formula	symmetry	system	observed	theory	result
Ca10V6O25	P-6, #174	-	-	r2SCAN+U, harmonic	lowest optical phonon at Γ (negative if imaginary) by r2SCAN+U -19 cm⁻¹; highest phonon at Γ without the LO shift by r2SCAN+U 956 cm⁻¹; lowest phonon among the waves that double the cell (negative if imaginary) by r2SCAN+U 33 cm⁻¹; most imaginary phonon (negative, or 0 if there is none) by r2SCAN+U -19 cm⁻¹; top of the phonon spectrum by r2SCAN+U 956 cm⁻¹
Sr2HoMoO6	P2_1/c, #14	-	-	harmonic phonons (r2SCAN+U, with PBEsol+U's Born charges)	lowest optical phonon at Γ (negative if imaginary) by r2SCAN+U 81 cm⁻¹; mean phonon frequency by r2SCAN+U 296 cm⁻¹; zero-point energy by r2SCAN+U 55.1 meV per atom; top of the phonon spectrum by r2SCAN+U 787 cm⁻¹; root-mean-square displacement of Sr along one axis at 0 K by r2SCAN+U 0.0422 Å; mean force constant of Sr by r2SCAN+U 101 N/m
lithium metatitanate (Li2TiO3)	Imm2, #44	-	-	r2SCAN+U, harmonic	lowest optical phonon at Γ (negative if imaginary) by r2SCAN+U 164 cm⁻¹; highest phonon at Γ without the LO shift by r2SCAN+U 636 cm⁻¹; lowest phonon among the waves that double the cell (negative if imaginary) by r2SCAN+U 67 cm⁻¹; most imaginary phonon (negative, or 0 if there is none) by r2SCAN+U 0 cm⁻¹; top of the phonon spectrum by r2SCAN+U 850 cm⁻¹; mean phonon frequency by r2SCAN+U 398 cm⁻¹
Mg3WO6	Pc	-	-	r2SCAN+U, harmonic	lowest optical phonon at Γ (negative if imaginary) by r2SCAN+U 89 cm⁻¹; highest phonon at Γ without the LO shift by r2SCAN+U 825 cm⁻¹; lowest phonon among the waves that double the cell (negative if imaginary) by r2SCAN+U 74 cm⁻¹; most imaginary phonon (negative, or 0 if there is none) by r2SCAN+U 0 cm⁻¹; top of the phonon spectrum by r2SCAN+U 838 cm⁻¹; mean phonon frequency by r2SCAN+U 388 cm⁻¹
MgCoCr4O8	F-43m, #216	-	-	harmonic phonons (r2SCAN+U, with PBEsol+U's Born charges)	lowest optical phonon at Γ (negative if imaginary) by r2SCAN+U 198 cm⁻¹; highest phonon at Γ without the LO shift by r2SCAN+U 685 cm⁻¹; lowest phonon among the waves that double the cell (negative if imaginary) by r2SCAN+U 110 cm⁻¹; most imaginary phonon (negative, or 0 if there is none) by r2SCAN+U 0 cm⁻¹; top of the phonon spectrum by r2SCAN+U 703 cm⁻¹; mean phonon frequency by r2SCAN+U 414 cm⁻¹
CrO2	Pbcn	-	CrO2 (P42/mnm): highest zone-centre phonon 682 cm⁻¹ (polarized Raman spectroscopy)	r2SCAN+U, harmonic	lowest optical phonon at Γ (negative if imaginary) by r2SCAN+U 202 cm⁻¹; highest phonon at Γ without the LO shift by r2SCAN+U 628 cm⁻¹; lowest phonon among the waves that double the cell (negative if imaginary) by r2SCAN+U 127 cm⁻¹; most imaginary phonon (negative, or 0 if there is none) by r2SCAN+U 0 cm⁻¹; top of the phonon spectrum by r2SCAN+U 631 cm⁻¹; mean phonon frequency by r2SCAN+U 408 cm⁻¹
Li2CrVO4	P2/m, #10	-	-	harmonic phonons (r2SCAN+U, with PBEsol+U's Born charges)	lowest optical phonon at Γ (negative if imaginary) by r2SCAN+U 215 cm⁻¹; highest phonon at Γ without the LO shift by r2SCAN+U 603 cm⁻¹; lowest phonon among the waves that double the cell (negative if imaginary) by r2SCAN+U 32 cm⁻¹; most imaginary phonon (negative, or 0 if there is none) by r2SCAN+U 0 cm⁻¹; top of the phonon spectrum by r2SCAN+U 680 cm⁻¹; mean phonon frequency by r2SCAN+U 385 cm⁻¹
Li4MoO5	I4, #79	-	-	r2SCAN+U, harmonic	lowest optical phonon at Γ (negative if imaginary) by r2SCAN+U 209 cm⁻¹; highest phonon at Γ without the LO shift by r2SCAN+U 781 cm⁻¹; lowest phonon among the waves that double the cell (negative if imaginary) by r2SCAN+U 95 cm⁻¹; top of the phonon spectrum by r2SCAN+U 869 cm⁻¹; mean phonon frequency by r2SCAN+U 392 cm⁻¹; ratio of the lowest phonon gap's upper edge to its lower (1 if there is no gap) by r2SCAN+U 1.1
KCoO2	I-42d, #122	-	-	harmonic phonons (r2SCAN+U+rVV10, with PBEsol+U's Born charges)	lowest optical phonon at Γ (negative if imaginary) by r2SCAN+U 116 cm⁻¹; highest phonon at Γ without the LO shift by r2SCAN+U 717 cm⁻¹; lowest phonon among the waves that double the cell (negative if imaginary) by r2SCAN+U 20 cm⁻¹; most imaginary phonon (negative, or 0 if there is none) by r2SCAN+U 0 cm⁻¹; top of the phonon spectrum by r2SCAN+U 729 cm⁻¹; mean phonon frequency by r2SCAN+U 282 cm⁻¹
aluminum vanadate (AlVO4)	P-1, #2	element: V	-	r2SCAN+U, harmonic	lowest optical phonon at Γ (negative if imaginary) by r2SCAN+U 100 cm⁻¹; highest phonon at Γ without the LO shift by r2SCAN+U 1057 cm⁻¹; lowest phonon among the waves that double the cell (negative if imaginary) by r2SCAN+U 63 cm⁻¹; most imaginary phonon (negative, or 0 if there is none) by r2SCAN+U 0 cm⁻¹; top of the phonon spectrum by r2SCAN+U 1083 cm⁻¹; mean phonon frequency by r2SCAN+U 458 cm⁻¹
Fe2O3	Cmc21	element: Fe	Fe2O3 (corundum-type alpha, R-3c): highest zone-centre phonon 614 cm⁻¹ (powder, Raman)	harmonic phonons (r2SCAN+U, with PBEsol+U's Born charges)	lowest optical phonon at Γ (negative if imaginary) by r2SCAN+U 108 cm⁻¹; highest phonon at Γ without the LO shift by r2SCAN+U 861 cm⁻¹; lowest phonon among the waves that double the cell (negative if imaginary) by r2SCAN+U 31 cm⁻¹; most imaginary phonon (negative, or 0 if there is none) by r2SCAN+U 0 cm⁻¹; top of the phonon spectrum by r2SCAN+U 937 cm⁻¹; mean phonon frequency by r2SCAN+U 362 cm⁻¹
wakefieldite (yttrium orthovanadate)	-	element: V	highest zone-centre phonon 890 cm⁻¹ (spontaneous Raman)	r2SCAN+U, harmonic	lowest optical phonon at Γ (negative if imaginary) by r2SCAN+U 92 cm⁻¹; highest phonon at Γ without the LO shift by r2SCAN+U 914 cm⁻¹; lowest phonon among the waves that double the cell (negative if imaginary) by r2SCAN+U 62 cm⁻¹; most imaginary phonon (negative, or 0 if there is none) by r2SCAN+U 0 cm⁻¹; top of the phonon spectrum by r2SCAN+U 971 cm⁻¹; mean phonon frequency by r2SCAN+U 390 cm⁻¹